Simulation summary

PBE+U predicts that Gd2RuSn2 (space group C2/m) has a largest local magnetic moment (spin contribution) of 7.000 Bohr magnetons.

PBE+U predicts that Ba₂MnSn₂O₇ (space group P-42₁m, no. 113) has a largest local magnetic moment (spin contribution) of 4.570 Bohr magnetons.

PBE+U gives Ca2FeCoO5 (space group Cc) a largest local magnetic moment (spin contribution) of 4.150 Bohr magnetons.

HSEsol predicts that rhombohedral chromic bromide has a largest local magnetic moment (spin contribution) of 3.114 Bohr magnetons. Experiment gives it an ordered moment of 2.83 μB (rhombohedral BiI3 type, for Cr, polarized neutron diffraction).

HSE06@PBE gives Ba₂LaRuO₆ (space group P-1, no. 2) (uniaxially strained by +2% along [100]) a largest local magnetic moment (spin contribution) of 1.990 Bohr magnetons. Measurements on unstrained Ba2LaRuO6 (P-1) find an ordered moment of 1.96 μB (powder, for Ru, neutron diffraction).

PBE+U gives Eu₃Ni₆Al₂ (space group Im-3m, no. 229) a largest local magnetic moment (spin contribution) of 6.740 Bohr magnetons.

PBE predicts that TaCo₁₅Al₄ (space group P4/mmm, no. 123) has a largest local magnetic moment (spin contribution) of 1.690 Bohr magnetons.

PBEsol gives Nb₂ZrTiO₈ (space group Pmm2, no. 25) a largest local magnetic moment (spin contribution) of 0.486 Bohr magnetons.

LDA+U gives trimanganese tellurate (space group R-3, no. 148) (-1.5% (11-20) biaxial strain) (remark: not the ground state) a largest local magnetic moment (spin contribution) of 4.496 Bohr magnetons.

PBE+U gives Fe₂BiAsO₆ (space group R3, no. 146) (ferromagnetic (10-11) planes stacked antiferromagnetically) a largest local magnetic moment (spin contribution) of 4.077 Bohr magnetons.

PBE+U predicts that Na2NiF4 (space group Pbam) has a largest local magnetic moment (spin contribution) of 1.840 Bohr magnetons.

LDA predicts that Na₆MnCl₈ (space group Fm-3m, no. 225) has a largest local magnetic moment (spin contribution) of 4.577 Bohr magnetons.

PBE+U predicts that SrCa₃Cr₄O₁₂ (space group Pm, no. 6) has a largest local magnetic moment (spin contribution) of 2.060 Bohr magnetons.

r2SCAN predicts that MnNi₅O₈ (space group F-43m, no. 216) has a largest local magnetic moment (spin contribution) of 3.570 Bohr magnetons.

PBE+U predicts that RbGe₃VO₉ (space group P-6c2, no. 188) has a largest local magnetic moment (spin contribution) of 0.000 Bohr magnetons.

LDA gives Hf3Co3Ge2Si (space group P-6) (remark: doubtful) a largest local magnetic moment (spin contribution) of 0.001 Bohr magnetons.